First-principles data

cubic antiperovskite Ba<sub>3</sub>NAs, +1% uniaxial strain along [111] / PET-OMat-S (machine-learned potential) (remark: without LO-TO splitting) / highest optical phonon frequency at Γ: 117 cm-1
NbZrN<sub>2</sub> in I4<sub>1</sub>/amd, #141, +3% biaxial strain in the (001) plane, other dimensions held / optB88-vdW / density of states at the Fermi level: 0.483 states/eV per atom
strontium zirconate in Cmcm, #63 / PBE (remark: doubtful: it includes the strain energy of another functional's geometry) / formation energy: -3.29 eV/atom; vs measured: SrZrO3 (Pnma): formation enthalpy -1778.2 kJ/mol (298 K)
BC8 tin / GFN1-xTB (tight binding) / atomic volume: 30.0 Å3/atom; vs measured: Sn (I41/amd): volume 27.05 Å³/atom (diffraction)